First-principles data

rhombohedral Pb1 Te2 Zn1 in R-3m, #166 was studied in r²SCAN, where its DOS within ~0.2 eV of E_F equals 0.102 states/eV per atom.
Within GGA-PBE, tetragonal C2 Ti1 Zr1 in P4/mmm, #123 is found to have a DOS within ~0.2 eV of E_F of 0.155 states/eV per atom and a mean carrier speed at the Fermi energy of 5.023 10⁵ m/s.
tetragonal Fe1 La2 O4 in I4/mmm, #139 was studied in DFT-LDA, where its DOS within ~0.2 eV of E_F equals 0.332 states/eV per atom, its degree of spin polarisation around E_F equals -53.67 % and its highest spin magnetic moment among all atomic sites equals 2.391 Bohr magnetons.
B2 RuAl in Pm-3m (+2% uniaxial strain along [111]) was studied in r²SCAN, where its DOS within ~0.2 eV of E_F equals 0.766 states/eV per atom, its mean carrier speed at the Fermi energy equals 5.722 10⁵ m/s, its strain energy equals 5.123 meV atom⁻¹ and its axial stress under uniaxial loading (tensile positive) equals 6.145 GPa.
Within GGA-PBEsol, Au4AgPdSn2 in R3m (on the lattice of Ni4AgPdSn2) is found to have a DOS within ~0.2 eV of E_F of 0.269 states/eV per atom.
Within r²SCAN, cubic Ga2 Li1 Pt1 in Fm-3m, #225 is found to have a DOS within ~0.2 eV of E_F of 0.224 states/eV per atom and a mean carrier speed at the Fermi energy of 10.93 10⁵ m/s.
In the lab, unstrained Hf1 N1 (NaCl type, Fm-3m) shows a Young's modulus of 464 GPa. In the lab, unstrained Hf1 N1 (cubic, Fm-3m) shows a shear modulus of 202 GPa. cubic Hf1 N1 in Fm-3m, #225 (on the lattice of TiN) was studied in GGA-PBE, where its DOS within ~0.2 eV of E_F equals 0.251 states/eV per atom, its mean carrier speed at the Fermi energy equals 12.51 10⁵ m/s, its Voigt–Reuss–Hill shear modulus equals 260.4 GPa, its VRH-averaged elastic modulus E equals 680.6 GPa, its C11 equals 1333 GPa and its C12 equals 214.1 GPa.
Within rSCAN, tetragonal Al2 Co1 Ni1 in P4/mmm, #123 is found to have a DOS within ~0.2 eV of E_F of 0.329 states/eV per atom, a degree of spin polarisation around E_F of 26.49 % and a highest spin magnetic moment among all atomic sites of 0.719 Bohr magnetons.
Within vdW-DF-C09, orthorhombic Cd1 Cu1 I1 P1 in Pmm2, #25 (at 1 GPa) is found to have a DOS within ~0.2 eV of E_F of 0.419 states/eV per atom and a mean carrier speed at the Fermi energy of 4.445 10⁵ m/s.
Within GGA-PBEsol, trigonal Co2 Mo2 Ni1 Si4 in P3m1, #156 (+1.5% biaxial strain in the (0001) plane) is found to have a DOS within ~0.2 eV of E_F of 0.585 states/eV per atom, a strain energy of 5.652 meV atom⁻¹ and an average of the two in-plane principal stresses (tension taken as positive) of 4.171 GPa.
Experimentally, unstrained FeAl (Pm-3m) has an ordered moment of 0 μB (for Fe). Within r²SCAN, FeAl in Pm-3m (+0.8% biaxial strain in the (001) plane) is found to have a DOS within ~0.2 eV of E_F of 1.200 states/eV per atom, a mean carrier speed at the Fermi energy of 3.141 10⁵ m/s, a degree of spin polarisation around E_F of -68.75 % and a highest spin magnetic moment among all atomic sites of 2.100 Bohr magnetons.
A nanosheet of Cd2 Se1 Te1 was studied in rev-vdW-DF2, where its DOS within ~0.2 eV of E_F equals 0.206 states/eV per atom.
Within GFN1-xTB (tight binding), trigonal C1 Ge1 Si2 in P3m1, #156 (-1% biaxial strain in the (10-10) plane) is found to have a DOS within ~0.2 eV of E_F of 0.048 states/eV per atom, a strain energy of 2.532 meV atom⁻¹ and an average of the two in-plane principal stresses (tension taken as positive) of -2.507 GPa.
B2 WMo was studied in GGA-PBEsol, where its DOS within ~0.2 eV of E_F equals 0.518 states/eV per atom and its mean carrier speed at the Fermi energy equals 6.418 10⁵ m/s.
Within revPBE, a nanosheet of Nb1 O2 is found to have a DOS within ~0.2 eV of E_F of 0.785 states/eV per atom.
Within GGA-PBEsol, monoclinic Au1 In1 Sn1 in Cm, #8 (+3% biaxial strain in the (001) plane, other dimensions held) is found to have a DOS within ~0.2 eV of E_F of 0.344 states/eV per atom, a strain energy of 20.14 meV atom⁻¹ and an average of the two in-plane principal stresses (tension taken as positive) of 4.026 GPa.